First-principles data

We ran DFT-PBE on Hf₂ZrTiS₈ in P2/m and found that its directionally averaged hole effective mass (harmonic mean) is 0.580 m0. We ran DFT (LDA) on MnNiP2S6 in C2 (remark: without LO-TO splitting) and found that its top zone-centre optical mode is 548 cm^-1. We ran TPSS on Cd₃SeTe₂ in P3m1 and found that its conduction-band effective mass is 0.06 m0. When MgCdZn2S4 in Amm2 is calculated with TPSS, the theoretical E_gap is 2.07 eV. When YNbO₄ in P-4m2 is calculated with DFT-PBE, the directionally averaged hole effective mass (harmonic mean) is 1.461 m0. We ran DFT (LDA) on B₄N₃As in Pmm2 and found that its V/N is 10.6 Å³/atom. We ran DFT-PBE on CoRu3Si4 in Pm (-0.75% uniaxial strain along [100]) and found that its DOS near E_F (about ±0.2 eV) is 0.631 states/eV per atom, its degree of spin polarisation around E_F is -4.00 %, its max. atomic spin moment m_s is 0.491 μB, its E_strain is 0.705 meV per atom and its uniaxial normal stress (compression negative) is -2.156 GPa. We ran PBE+U on LiMn₈O₁₃ in R-3 and found that its lattice parameter along the a axis is 7.816 Å and its cell parameter along the c axis is 14.22 Å. When SnSi₄C₅ in R3m is calculated with LAK, the conduction-band effective mass is 0.41 m0. When a sheet of In₂Ga₄Se₃S₃ (uniaxial Δa/a_0 = +1.5%, with a the shortest lattice vector) is calculated with DFT-PBEsol (remark: doubtful), the ionization potential is 5.99 eV. We ran DFT-PBEsol on alpha-Ti and found that its DOS near E_F (about ±0.2 eV) is 1.067 states/eV per atom, its average Fermi velocity is 2.747 10⁵ m/s, its isotropic shear modulus μ (Hill approximation) is 45.21 GPa, its VRH Young's modulus is 120.5 GPa, its C11 is 180.4 GPa and its C12 is 93.32 GPa. Measurements on Ti (P63/mmc) find a shear modulus of 45 GPa, a Young's modulus of 110 GPa (approximate), a C11 of 162 GPa (hcp, single crystal) and a C12 of 90 GPa (experimental value quoted from Landolt-Börnstein). We ran DFT (LDA) on BAlN2 in P-4m2 (-1% biaxial strain in the (001) plane) and found that its conduction-band effective mass is 0.42 m0.